First-principles data

## tetragonal Zr3Pd4Bi4 in I-42m
PBEsol results
elastic stiffness c33: 144.6 GPa
elastic stiffness c44: 42.31 GPa
ω_max(Γ) of the simulation cell: 200.2 cm^-1
Voigt-Reuss-Hill Poisson ratio ν_VRH: 0.331
longitudinal sound speed in the polycrystalline material: 3.986 km/s
transverse sound velocity vt of the polycrystalline aggregate: 2.002 km/s

## Mn7Pd in Im-3m
HSEsol results
volume: 16.3 Å³ per atom

## Y2TaVO8 in I-4m2
PET-OMAD-S (machine-learned potential) results
GH: 46.37 GPa
Hill Young's modulus EH: 124.7 GPa
ω_max(Γ) of the simulation cell: 923.4 cm^-1
enthalpy of mixing ΔH_mix from the I41/amd end members YVO4 and YTaO4: 2.903 meV/atom
Voigt-Reuss-Hill Poisson ratio ν_VRH: 0.345
longitudinal sound speed in the polycrystalline material: 6.027 km/s

## tetragonal Au6In in P4/mmm
HSE06 results
remark: without LO-TO splitting
highest optical phonon frequency at Γ: 143 cm^-1

## A15 V3Au in Pm-3n, -2.4% biaxial strain in the (001) plane
HSE06 results
remark: without LO-TO splitting
highest optical phonon frequency at Γ: 306 cm^-1

## Ba2SrB2O6 in R-3m
PET-OMAD-S (machine-learned potential) results
elastic stiffness c44: 25.72 GPa
Voigt-Reuss-Hill Poisson ratio ν_VRH: 0.313
longitudinal sound speed in the polycrystalline material: 5.062 km/s
transverse sound velocity vt of the polycrystalline aggregate: 2.642 km/s
ΘD (elastic): 359.1 K

## rhombohedral InAl5P6 in R3
HSE06 results
theoretical electronic band gap: 2.59 eV

## tetragonal Ta2NbSn2 in P4/mbm
PBEsol+SOC results
theoretical electronic band gap: 0.00 eV

## Cs2RbZn3H9 in R-3m
HSEsol results
theoretical electronic band gap: 0.59 eV

## orthorhombic CuSn4 in Ccce
N12 results
density of states within about 0.4 eV of the Fermi energy: 0.439 states/eV per atom

## Cs2KIrH6 in Fm-3m
MACE-MPA-0 (machine-learned potential) results
volume: 17.4 Å³ per atom

## tetragonal Hg2SSe in I41/amd, at 2 GPa
PBEsol results
density of states within about 0.2 eV of the Fermi energy: 0.463 states/eV per atom

## trigonal K3Ta2BiO9 in P-3m1, +1.5% equibiaxial strain in (0001)
MACE-MPA-0 (machine-learned potential) results
lowest ω_opt(Γ) (< 0 if imaginary): 103.9 cm^-1

## tetragonal NiIn2 in I4/mcm
sX-LDA results
remark: doubtful
density of states within about 0.2 eV of the Fermi energy: 0.418 states/eV per atom

## tetragonal GaAl2As2P in I-4m2
HSE06 results
theoretical electronic band gap: 2.08 eV

## Mn6InGaC2 in Fm-3m, +1% uniaxial strain along [001]
AM05 results
density of states within about 0.2 eV of the Fermi energy: 1.076 states/eV per atom
spin polarisation of the electronic states near the Fermi level: -10.67 %
largest local magnetic moment (spin contribution): 2.787 Bohr magnetons

## Cs2WO2S2 in C2/c, -0.75% biaxial strain in the (001) plane
PBEsol results
theoretical electronic band gap: 2.69 eV

## orthorhombic ScSn2TaO6 in Amm2
PBEsol results
transverse sound velocity vt of the polycrystalline aggregate: 2.512 km/s
ΘD (elastic): 351.3 K

## LaYAg2Te4 in P21
r2SCAN results
directionally averaged hole effective mass (harmonic mean): 0.482 m_e
ω_max(Γ) of the simulation cell: 179.5 cm^-1
enthalpy of mixing ΔH_mix from the P212121 end members YAgTe2 and LaAgTe2: 3.908 meV/atom

## Cs2NaAuO in P4/mmm
WC results
remark: doubtful
electron effective mass: 0.29 m_e

## AlB2-type ZrB2
HSE12+SOC results
remark: without LO-TO splitting
highest optical phonon frequency at Γ: 809 cm^-1

## CuAu-type CuInS2, +1.5% equibiaxial strain in (110)
HSE06 results
out-of-plane strain normal to (110): -1.935 %

## tetragonal V2Pb in I4/mmm
HSE06 results
elastic stiffness c13: 100.5 GPa
elastic stiffness c33: 207.6 GPa
elastic stiffness c44: 77.70 GPa
Voigt-Reuss-Hill Poisson ratio ν_VRH: 0.327
longitudinal sound speed in the polycrystalline material: 4.663 km/s
transverse sound velocity vt of the polycrystalline aggregate: 2.364 km/s

## Sr2CuO3 in Immm, -1.2% biaxial strain in the (001) plane
HSE06 results
volume: 14.3 Å³ per atom
lab value: unstrained Sr2CuO3 (Immm): volume = 14.54 Å³/atom (diffraction)

## tetragonal AlPdAu6 in I4/mmm
PBEsol results
volume: 16.3 Å³ per atom

## Ba2Bi2O2Te3 in C2/m
PBEsol results
ω_max(Γ) of the simulation cell: 481.3 cm^-1

## monoclinic Zr2CoNi in P21/m, +1% equibiaxial strain in (001)
MACE-MPA-0 (machine-learned potential) results
lowest ω_opt(Γ) (< 0 if imaginary): 71.49 cm^-1

## rhombohedral CsRhS2 in R-3m
PBEsol results
remark: without LO-TO splitting
highest optical phonon frequency at Γ: 319 cm^-1

## moganite (SiO2), under biaxial strain of +1.5% in the (010) plane, other dimensions fixed
HSE06 results
theoretical electronic band gap: 7.65 eV
lab value: unstrained SiO2 (phase not stated): band gap = 9.0 eV (indirect)

## tetragonal Co2IrSi3 in P4/mmm
r2SCAN results
theoretical density: 9.672 g/cm3
average nearest-neighbor distance ⟨dNN⟩: 2.399 Å
unit-cell parameter a: 2.861 Å
lattice parameter c: 8.268 Å
avg. NN distance at the Co site (8 neighbors): 2.389 Å

## rhombohedral MgSe in R3m
HSE06 results
theoretical electronic band gap: 3.63 eV
lab value: MgSe (zinc blende, F-43m): band gap = 4.05 eV (300 K)

## rock-salt YSb
PET-OMAD-S (machine-learned potential) results
Voigt-Reuss-Hill Poisson ratio ν_VRH: 0.279
longitudinal sound speed in the polycrystalline material: 4.335 km/s
transverse sound velocity vt of the polycrystalline aggregate: 2.401 km/s
ΘD (elastic): 260.4 K